Computed values

O6PbSr2Ti (space group P4/mmm); HSE06; calculated lowest direct bandgap: 2.332 eV
GeO6Si2 (space group C222), under biaxial strain of -1.2% in the (001) plane; PBE; calculated lowest direct bandgap: 4.700 eV
cubic AlLaO3 (space group Pm-3m), uniaxially strained by -3% along [110]; HSE06; calculated lowest direct bandgap: 4.682 eV; vs experiment: unstrained AlLaO3 (R-3c): band gap 5.6 eV (single crystal, optical measurement)
anatase (O2Ti); WC; calculated lowest direct bandgap: 2.461 eV; vs experiment: smallest direct gap 3.98 eV (anatase, experiment quoted from earlier work)
SSeZr (space group P3m1); PBE+D3(BJ); calculated lowest direct bandgap: 1.208 eV
CdS6Si2Zn (space group R3), +3.38% [11-20]/[1-100] shear strain; RPBE; calculated lowest direct bandgap: 1.604 eV
AlBGa2N4 (space group Cm), external pressure of 5 GPa; r2SCAN; calculated lowest direct bandgap: 3.415 eV
Mo2SSe3 (space group P3m1), under biaxial strain of +1% in the (0001) plane; rSCAN; calculated lowest direct bandgap: 1.065 eV
O8SiZr3 (space group Immm), constrained to the Sn3SiO8 lattice; HSE06@PBE; calculated lowest direct bandgap: 4.527 eV
AlGa3O6 (space group Cm), under biaxial strain of -1% in the (010) plane; HSE06@PBE; calculated lowest direct bandgap: 4.616 eV; vs experiment: Al0.5Ga1.5O3 (alloy, monoclinic beta, C2/m): band gap 5.15 eV (film, XPS energy loss onset)
AlCuO2 (space group R3m), external pressure of 4.5 GPa; PBE; calculated lowest direct bandgap: 1.509 eV
4H-S2Sn, ε_biax = +1.6% in the (0001) plane, all other strains zero; GW (G0W0 from PBE); calculated lowest direct bandgap: 2.244 eV; vs experiment: unstrained S2Sn (CdI2 type, P-3m1): smallest direct gap 2.88 eV (single crystal, forbidden direct transitions, optical absorption)
BaSrTiPbO6 (space group Pmm2); r2SCAN; calculated lowest direct bandgap: 2.237 eV
As3K5Sn (space group P2_1/c); HSE06@PBE; calculated lowest direct bandgap: 1.258 eV
AlSb (space group F-43m); GW (G0W0 from LDA); calculated lowest direct bandgap: 1.960 eV; vs experiment: smallest direct gap 2.3 eV
GaPO4 (space group I-4), on the lattice of AlPO4; AM05; calculated lowest direct bandgap: 5.023 eV; vs experiment: unstrained GaPO4 (P3121): band gap 7.1 eV